DFT (LDA) run on SrCoIn in No. 62 finished: electronic density of states near the Fermi level (within about 0.4 eV) = 0.995 states/eV per atom
rev-vdW-DF2 run on GeAsSe in No. 52, +1.5% biaxial strain in the (001) plane (remark: doubtful) finished: hole effective mass m_h* harmonically averaged over directions = 0.826 m0
HSEsol run on Mg4IrPtAl2 in P-6m2, -1% biaxial strain in the (0001) plane finished: electronic density of states near the Fermi level (within about 0.2 eV) = 0.309 states/eV per atom
DFT-r2SCAN run on LaPtGe2 in No. 63, +2.4% uniaxial strain along [010] finished: cell parameter a = 4.384 Å, b-axis lattice constant = 17.71 Å, cell length c = 4.387 Å, volumetric mass density = 9.345 g/cm^3, mean nearest-neighbor separation = 2.715 Å, minimum first-shell distance around Ge = 2.493 Å [experimental value: LaPtGe2 (Cmcm): a = 4.377, b = 17.186, c = 4.394 Å (X-ray diffraction, on the paper's own axes)]
PET-OMAD-S (machine-learned potential) run on Nb3MoRu2 in P4/mmm, -0.75% uniaxial strain along [001] finished: volume = 16 Å3/atom
PBEsol+SOC run on TaFeTe2 in No. 156, spins up-up-down (remark: doubtful: it includes the strain energy of another functional's geometry) finished: energy difference E − E(ferromagnetic start) = -9.823 meV per Fe atom
DFT (LDA) run on ordered InAs0.2Sb0.8 in No. 160 finished: electronic density of states near the Fermi level (within about 0.2 eV) = 0.045 states/eV per atom
TPSS run on BaPbZr2O6 in No. 25 (remark: doubtful: it includes the strain energy of another functional's geometry) finished: ΔE_f = -3.0 eV/atom
DFT-r2SCAN run on SrCuSi2 in No. 63 finished: electronic density of states near the Fermi level (within about 0.2 eV) = 0.319 states/eV per atom
DFT (LDA) run on Y3Ir in Cmcm, at 4 GPa finished: electronic density of states near the Fermi level (within about 0.2 eV) = 1.115 states/eV per atom
RS-DDH run on Cs2Na3Br5 in C2/m, on the lattice of Rb2Na3Br5 finished: calculated bandgap = 6.9 eV
DFT-PBEsol run on α-CsReO4 in No. 141 finished: ΔE_f = -1.9 eV/atom [experimental value: CsReO4 (Pnma): formation enthalpy -1076 kJ/mol, or -1.859 eV/atom (298 K)]
DFT-HSE06 run on Mg4Sn3S7 in Imm2, at 1 GPa finished: calculated bandgap = 0.6 eV
DFT-PBEsol run on Ba4PtAu in No. 12 finished: volume = 45 Å3/atom
DFT-r2SCAN run on ordered In0.2Sc0.8N in No. 87, -1.5% biaxial strain in the (001) plane finished: cell parameter a = 7.080 Å, cell length c = 4.582 Å, volumetric mass density = 5.273 g/cm^3, mean nearest-neighbor separation = 2.193 Å, minimum first-shell distance around In = 2.291 Å, longest In–X distance (X = first-shell neighbor) = 2.305 Å
DFT-r2SCAN run on C2N4O4Se3 in No. 15, on the lattice of C2N4O4S3 finished: calculated bandgap = 1.2 eV